Computed values

cubic perovskite AlBiO3, 8 GPa | HSE06@PBE | calculated smallest direct gap: 3.063 eV
GaIn2P3 (space group P3m1, #156), biaxial ε_∥ = -1%, (0001) plane | PBE | calculated smallest direct gap: 0.466 eV
AlBNP (space group Cm, #8), -0.5% strain applied along the [001] axis | r2SCAN | lattice constant a: 12.23 Å | lattice constant b: 3.156 Å | lattice constant c: 5.049 Å | density: 2.866 g/cm³ | mean distance to the nearest neighbour: 1.793 Å | shortest distance from B to its first shell of neighbours: 1.571 Å
AsCuF3Li4 (space group P6/mmm, #191), +2.4% [0001]/[11-20] shear strain | PBEsol | mean distance to the nearest neighbour: 1.982 Å | shortest distance from Li to its first shell of neighbours: 1.844 Å | longest distance from Li to its first shell of neighbours: 1.860 Å
C4HfSi3 (space group P3m1, #156), fixed TiSi3C4 cell | GFN1-xTB (tight binding) | calculated band gap: 1.27 eV
Mn2Ta Laves phase | PBEsol | energy of formation: -0.27 eV/atom; vs measured: formation enthalpy -43 kJ/mol (give or take 0.026, by direct synthesis calorimetry)
cubic CsSnBr3 (space group Pm-3m) | LDA (VWN) | mean electron mass: 0.13 m_e
NaLi5Bi2 (space group P3m1), on the lattice of NaLi5Sb2 | PET-OMat-S+D3(BJ) (machine-learned potential) | elastic constant C44: 14.01 GPa | Poisson's ratio (Hill average): 0.227 | longitudinal speed of sound in a polycrystal: 3.578 km/s | transverse speed of sound in a polycrystal: 2.127 km/s | elastic Debye temperature: 259.0 K
potassium metatantalate (space group Pm-3m, #221), biaxial ε_∥ = -2.4%, (001) plane | PET-OMat-S (machine-learned potential) | volume: 12.6 Å³/atom; vs measured: unstrained KTaO3 (Pm-3m): volume 12.69 Å³/atom (298 K, diffraction)
MoSSe (space group P-6m2, #187) | GW (G0W0@PBE) | calculated band gap: 1.12 eV; vs measured: MoSSe (P3m1): band gap 1.96 eV (film, 1 layer, 13 K, scanning tunnelling spectroscopy)
BaSb2 (space group P21/m), +3% uniaxial strain along [010] | PBE | longest distance from Ba to its first shell of neighbours: 4.594 Å | mean transverse strain: -0.839 %
MnFeNi6 (space group Pmm2) | MACE-MPA-0 (machine-learned potential) | lowest optical phonon at the zone centre (negative if imaginary): 127.5 cm⁻¹
As2CaZr (space group R-3m, #166) | PBE | energy of formation: -1.19 eV/atom
rutile iridium(IV) oxide | r2SCAN | lattice constant a: 4.487 Å | lattice constant c: 3.162 Å | density: 11.70 g/cm³ | mean distance to the nearest neighbour: 1.958 Å | shortest distance from Ir to its first shell of neighbours: 1.958 Å | longest distance from Ir to its first shell of neighbours: 1.994 Å; vs measured: a = 4.498, c = 3.154 Å (powder, X-ray diffraction peak positions), density 11.66 g/cm³ (tetragonal)
GaAlSb2 (space group P-4m2) | PBE+D3(BJ) | lowest optical phonon at the zone centre (negative if imaginary): 54.77 cm⁻¹
Au2BiInO4 (space group P-3m1) | PBEsol (remark: doubtful: the gap is so narrow that the bands may be inverted) | hole mass (harmonic mean over directions): 1.524 m_e
MnNa6Te4 (space group P6_3mc, #186), FM spin arrangement | PBEsol | volume: 29.8 Å³/atom; vs measured: MnNa6Te4 (P63mc): volume 31.36 Å³/atom (diffraction)
ScAlO3 (space group R3) | mBJ | calculated band gap: 5.73 eV
Bi2CaMn (space group P4/nmm, #129), +3% [110]/[001] shear strain | PBEsol (remark: not the ground state) | density of states within about 0.2 eV of the Fermi level: 0.679 states/eV per atom | spin polarisation near the Fermi level: -17.76 % | largest spin moment on one atom: 3.646 μB; vs measured: unstrained Bi2CaMn (P4/nmm): ordered moment 3.73 μB (for Mn, 10 K, neutron powder diffraction)
ordered Hf0.6Zr0.4Se2 (space group P-3m1, #164), +1% biaxial (0001) strain at constant perpendicular cell length | PBE+D3(BJ) | calculated band gap: 0.20 eV
Ga4Ta3Zr3 (space group Amm2, #38) | PBE | volume: 18.2 Å³/atom
ordered Ge0.125Si0.875 (space group P-43m, #215) | r2SCAN0 | calculated smallest direct gap: 1.732 eV
copper indium selenide (space group P3m1, #156), biaxial ε_∥ = -1%, (0001) plane | PET-MAD-S 1.6 (machine-learned potential) | energy relative to the unstrained cell: 1.846 meV/atom | mean in-plane stress, positive in tension: -1.227 GPa
Sn6As3I2Cl (space group C2/m), at 1 GPa | r2SCAN | density of states within about 0.4 eV of the Fermi level: 0.113 states/eV per atom
hexagonal Ge2Bi2Te5 (space group P-3m1), -1.5% biaxial strain in the (0001) plane | LDA | energy relative to the unstrained cell: 3.592 meV/atom | mean in-plane stress, positive in tension: -1.314 GPa
Cu2GeSiSr2 (space group Pmm2, #25), biaxial ε_∥ = +2%, (001) plane | PBEsol | lattice constant a: 4.193 Å | lattice constant b: 4.699 Å | lattice constant c: 6.991 Å | density: 4.859 g/cm³ | mean distance to the nearest neighbour: 2.655 Å | shortest distance from Sr to its first shell of neighbours: 3.247 Å
BrCu2N (space group C2, #5) | PBE+D3 | volume: 17.6 Å³/atom
N8Si3Zr3 (space group C2, #5) | MACE-MPA-0 (machine-learned potential) | lowest optical phonon at the zone centre (negative if imaginary): 98.40 cm⁻¹
Cl6CsLiPb2 (space group P4/mmm, #123), 3 GPa | PBE | change in volume: -11.15 %
IrP2 (space group P21/c) | HSE06 | calculated smallest direct gap: 2.179 eV
O6Si2Sn (space group C2, #5) | PBE | volume: 14.9 Å³/atom
Hf3SiO8 (space group P2/m) | HSE06@PBE | calculated smallest direct gap: 4.903 eV